PW91 run on CoFe intermetallic [R3̄m] (remark: doubtful: it includes the strain energy of another functional's geometry) finished: energy relative to the C2/m structure = 86.48 meV/atom
PBE+D3(BJ) run on ordered W₀.₅Mo₀.₅S₂ [Pm], biaxially strained by +1.2% in the (001) plane finished: longest distance from W to its first shell of neighbours = 2.800 Å, strain normal to the (001) plane = -1.396 %
GGA-PBE run on HgIn2Se4 [I-4] (remark: without LO-TO splitting) finished: highest zone-center phonon frequency = 201 cm⁻¹
GGA-PBEsol run on ordered Ta₀.₅Nb₀.₅SbO₅ [Pm], (100) biaxial strain, ε∥ = +1.5%, ε⊥ = 0 finished: hole mass (harmonic mean over directions) = 2.013 m_e, energy relative to the unstrained cell = 8.705 meV/atom, mean in-plane stress, positive in tension = 7.030 GPa
PBE+D3(BJ) run on Mo₂PSe₂ [R3̄m] finished: density of states within about 0.2 eV of the Fermi level = 0.816 states/eV per atom
GGA-PBEsol run on mercury manganese oxide (Hg₂Mn₃O₈) [C2/m] finished: density = 7.668 g/cm³, mean distance to the nearest neighbour = 1.930 Å, lattice constant a = 10.99 Å, lattice constant b = 5.797 Å, lattice constant c = 4.942 Å, β of the conventional cell = 107.4 °
MACE-MPA-0 (machine-learned potential) run on AuGaO2 [P4mm] (remark: doubtful: it includes the strain energy of another functional's geometry) finished: formation energy = -0.50 eV per atom
PET-OMat-S (machine-learned potential) run on L12 PtFe₃ [Pm3̄m] finished: volume = 13.1 Å³ per atom [experiment: volume 14.49 Å³/atom (diffraction)]
MACE-MPA-0+D3(BJ) (machine-learned potential) run on bismuth selenide (Bi₂Se₃) [C2/c] finished: energy relative to the R-3m structure = 82.14 meV/atom
GGA-PBEsol run on tantalum nitride (Ta₃N₅) [Imm2], biaxially strained by +1.5% in the (001) plane finished: mean electron effective mass = 0.42 electron masses
PET-OMAD-S (machine-learned potential) run on ordered In₀.₅Ga₀.₅Sb [P3m1], uniaxially strained by -3% along [112̄0] finished: energy relative to the unstrained cell = 5.218 meV/atom, uniaxial stress, positive in tension = -1.778 GPa
GGA-PBEsol run on HfW2NbO8 [P2/m] finished: calculated band gap = 0.00 eV